DFT results

crystal & symmetry & case & theory & result & expt. \\
\hline
monoclinic Sn$_{3}$Ge$_{2}$SiN$_{8}$ & Pm & - & SevenNet-l3i5 (machine-learned potential) & volume 14 Å³/atom & - \\
orthorhombic CdZn$_{2}$O$_{3}$ & Cmc2$_{1}$ & -1% biaxial strain in the (001) plane & GGA-PBE & volume 14 Å³/atom & - \\
tetragonal Zr$_{2}$Al & I4/mcm & +1% biaxial strain in the (001) plane, other dimensions held & r²SCAN & mean distance to the nearest neighbour 2.868 Å; shortest distance from Zr to its first shell of neighbours 2.946 Å; longest distance from Zr to its first shell of neighbours 2.956 Å & - \\
AlB2-type magnesium diboride & P6/mmm & +4.5% uniaxial strain along [1-100] & PET-OMAD-S (machine-learned potential) & volume 10 Å³/atom & unstrained MgB2 (P6/mmm): volume = 9.68 Å³/atom (diffraction) \\